| formula | symmetry | system | functional | result | measured |
|---|---|---|---|---|---|
| Au$_4$NaCs$_3$ | P4/mmm | - | HSE06 | calculated E$_{gap}$ 0.00 eV | - |
| Al$_2$KH$_7$ | P$\bar{1}$ | - | r²SCAN, harmonic | softest optical mode frequency at the Γ point (r2SCAN, negative for an unstable mode) 84 1/cm; ω$_{max}$(Γ) (r2SCAN, no LO-TO splitting) 1867 1/cm; lowest phonon frequency at cell-doubling wave vectors from r2SCAN (negative values denote imaginary modes) -29 1/cm; wavenumber of the largest imaginary mode at the r²SCAN level (written as negative, 0 if absent) -46 1/cm; maximum phonon frequency (r2SCAN) 1920 1/cm | - |
| inverse spinel Fe$_2$NiO$_4$ | Imma | - | PBE+U | net magnetization 0.29 μB per atom | Fe2NiO4 (inverse spinel, Fd-3m): saturation moment per atom 0.329 μB (0 K) |
| Cs3PaO4 | P4/mmm | - | r2SCAN | net magnetization 0.00 μB per atom | - |
| NiCs$_2$O$_3$ | C2/c | - | r2SCAN | atomic volume 24.7 Å3/atom | - |
| Co$_3$O$_5$B | P2/m | - | r2SCAN | atomic volume 9.1 Å3/atom | Co3O5B (Pbam): volume 9.47 Å³/atom (diffraction) |
| YLaCl$_6$ | P$\bar{1}$ | - | r2SCAN | crystallographic density D$_x$ 3.56 g/cm^3; cohesive energy of the solid 4.67 eV per atom | - |
| Mn3ReO6 | P1 | - | r²SCAN+U | crystallographic density D$_x$ 6.54 g/cm^3 | - |
| K2Tl8Se5 | P1 | - | HSE06 | calculated minimum direct band gap 0.73 eV | - |
| CrMgN$_2$ | Pna2$_1$ | - | r²SCAN+rVV10 | maximum local magnetic moment 1.68 μB; magnetic polarization J 0.50 T; Fermi-level spin polarization magnitude 100 %; energy change from FM to the most stable non-FM ordering 46 meV per magnetic atom | - |
| K4Ra2SnAs4 | P63cm | - | r²SCAN+rVV10 | crystallographic density D$_x$ 4.32 g/cm^3; formation energy with respect to competing phases -27 meV per atom; cohesive energy of the solid 2.88 eV per atom | - |
| Heusler GaNbCo$_2$ | - | - | r²SCAN+rVV10 | crystallographic density D$_x$ 9.04 g/cm^3; formation energy with respect to competing phases -119 meV per atom; cohesive energy of the solid 5.30 eV per atom; electronic density of states at the Fermi level N(E$_F$) 0.20 per eV per atom | - |
| RbClF4 | I4/mcm | - | r2SCAN | net magnetization 0.00 μB per atom | - |
| MnBaSi | P4mm | - | r2SCAN | maximum local magnetic moment 3.85 μB; magnetic polarization J 0.00 T; Fermi-level spin polarization magnitude 0.0 %; energy change from FM to the most stable non-FM ordering -147 meV per magnetic atom | - |
| RbNbSe2 | P63/mmc | - | HSE06+D3 | net magnetization 0.00 μB per atom | - |
| hexagonal ReB$_2$ | - | (11$\bar{2}$0)-oriented surface | PBE | vacuum work function 4.85 eV | - |
| MnPO$_4$ | P2$_1$/c | - | r²SCAN+U+rVV10 | crystallographic density D$_x$ 3.75 g/cm^3; formation energy with respect to competing phases -41 meV per atom | MnPO4 (purpurite, Pnma): density 3.4 g/cm³ |
| Cs2CdBr4 | I4/mmm | - | r2SCAN | crystallographic density D$_x$ 4.20 g/cm^3; formation energy with respect to competing phases -1 meV per atom; cohesive energy of the solid 2.76 eV per atom | - |
| RbIO$_3$ | R3m | - | HSE06 | calculated E$_{gap}$ 4.26 eV | band gap 4.0 eV (powder) |
| CrLiTe$_2$ | Fd$\bar{3}$m | transition: Curie | r²SCAN fit to orders, mean field | MFA Curie temperature from a fit to different magnetic orderings 309 K | - |
| MoScF$_6$ | P4/mmm | - | PBE | crystallographic density D$_x$ 3.11 g/cm^3; formation energy with respect to competing phases 7 meV per atom; cohesive energy of the solid 5.27 eV per atom | - |
| Y8Fe2As9 | C2/m | - | PBE | crystallographic density D$_x$ 5.69 g/cm^3; formation energy with respect to competing phases 45 meV per atom; cohesive energy of the solid 4.99 eV per atom; electronic density of states at the Fermi level N(E$_F$) 0.25 per eV per atom | - |
| OsCoReB$_2$ | Imm2 | - | r2SCAN | formation energy from the elements -0.09 eV per atom | - |
| Na$_2$SiSe$_3$ | C2/m | - | HSE06 | calculated minimum direct band gap 2.68 eV | - |
| BeB$_{11}$C$_3$ | Cm | - | r2SCAN | atomic volume 7.5 Å3/atom | - |
| Sr2AuTaO6 | I4/m | - | r²SCANh | net magnetization 0.00 μB per atom | - |
| IrThAs | F$\bar{4}$3m | - | PBE | net magnetization 0.00 μB per atom | - |
| ZnCu$_2$BaSe$_3$ | P4$_2$/mmc | - | r²SCAN+rVV10 | atomic volume 22.9 Å3/atom | - |
| RbI$_3$ | Pnma | - | r²SCAN+rVV10 | net magnetization 0.00 μB per atom | - |
| ScAuP$_2$Se$_6$ | P$\bar{3}$1c | - | r²SCAN+rVV10 | calculated E$_{gap}$ 1.27 eV | - |
| rock-salt RbI | Fm-3m | - | HSE06 | calculated minimum direct band gap 4.79 eV; crystallographic density D$_x$ 3.41 g/cm^3; formation energy with respect to competing phases -1079 meV per atom | band gap 6.1 eV (rocksalt), density 3.5 g/cm³ (initial density of shock-compression sample) |
| pyrochlore Hf$_2$Lu$_2$O$_7$ | - | - | HSE06 | atomic volume 12.7 Å3/atom | - |